orthorhombic MnP (space group Pnma); r2SCAN meta-GGA; compression modulus 107 GPa [expt.: bulk modulus = 116 GPa (MnP-type orthorhombic, high-pressure diffraction)]
Cu₂₀Zn₃Be₇O₄₀ (copper zinc beryllium oxide) (space group I4̄m2); r2SCAN meta-GGA; compression modulus 197 GPa
Mg₁₁Ni₂Mn₇Ge₁₀O₄₀ (space group R3̄m); r2SCAN meta-GGA; compression modulus 179 GPa
antiperovskite Mn3HgN (space group Pm-3m); r2SCAN meta-GGA; compression modulus 109 GPa
ordered Hg₀.₂₅Cd₀.₇₅Te (space group P4̄3m); r²SCAN+rVV10; compression modulus 43 GPa
V₂SiO₄ (space group Fd3̄m); r²SCAN+U; compression modulus 204 GPa
AlCrO₃ (aluminum chromium oxide) (space group R3̄); r²SCAN+U; compression modulus 244 GPa
ZrMnSb (zirconium manganese antimonide) (space group F4̄3m); r2SCAN meta-GGA; compression modulus 87 GPa
Nb16Ni8C3 (space group R-3m); r2SCAN meta-GGA; compression modulus 208 GPa
CsCl-type ScCu; r2SCAN meta-GGA; compression modulus 96 GPa
CoPd₂Se₂ (cobalt palladium selenide) (space group Ibam); GGA-PBEsol; compression modulus 143 GPa
KCN (space group P6₃mc); r2SCAN meta-GGA; compression modulus 12 GPa [expt.: KCN (cubic, Fm-3m): bulk modulus = 14.3 GPa (single crystal, 298 K, derived from single-crystal elastic constants)]
P3O7 (space group Pnma); r²SCAN+rVV10; compression modulus 45 GPa
FeO (iron oxide) (space group C2/c); r²SCAN+U; compression modulus 152 GPa [expt.: FeO (wustite, Fm-3m): bulk modulus = 153 GPa (isothermal)]
Ti4MoNi3 (space group Cmmm); r2SCAN meta-GGA; compression modulus 169 GPa
Y-Cu compound Y₃Cu₄ (space group Immm); MS2; compression modulus 74 GPa
BaLaNb2O7 (space group Imma); r2SCAN meta-GGA; compression modulus 167 GPa
Li₂Sr₂O₃ (lithium strontium oxide) (space group I4/mmm); r2SCAN meta-GGA; compression modulus 69 GPa
BeB₂O₄ (space group I4̄2d); r2SCAN meta-GGA; compression modulus 291 GPa
BeSc3C2F3 (space group P63mc); r2SCAN meta-GGA; compression modulus 92 GPa
Ni₂Mn₃O₈ (nickel manganese oxide) (space group Pmn2₁); r2SCAN meta-GGA; compression modulus 177 GPa
Pd₁₃Te₂ (palladium telluride) (space group P1̄); r2SCAN meta-GGA; compression modulus 159 GPa
MnRu₃Si₄ (manganese ruthenium silicide) (space group P1); r2SCAN meta-GGA; compression modulus 203 GPa
PbZr₂O₂ (lead zirconium oxide) (space group I4/mmm); GGA-PBEsol; compression modulus 132 GPa
SmMnAlGe (samarium manganese aluminum germanide) (space group Cmcm); r2SCAN meta-GGA; compression modulus 80 GPa
CsLiMn₂P₂ (cesium lithium manganese phosphide) (space group P4/nmm); r²SCAN+rVV10; compression modulus 32 GPa
CuNi₉O₁₀ (copper nickel oxide) (space group P1̄); r²SCAN+U+rVV10; compression modulus 216 GPa
NiAl5O6(OH)6 (space group Pmn21); r²SCAN+U; compression modulus 146 GPa
KV₄O₈(PO₄)·4H₂O (space group P2/c); r²SCAN+U; compression modulus 35 GPa
Mo4O11 (space group Pc); r²SCAN+U; compression modulus 35 GPa
Fe-Zn compound Fe₃Zn (space group Fm3̄m); r2SCAN meta-GGA; compression modulus 162 GPa
ZrMoBN (space group Cmcm); r2SCAN meta-GGA; compression modulus 289 GPa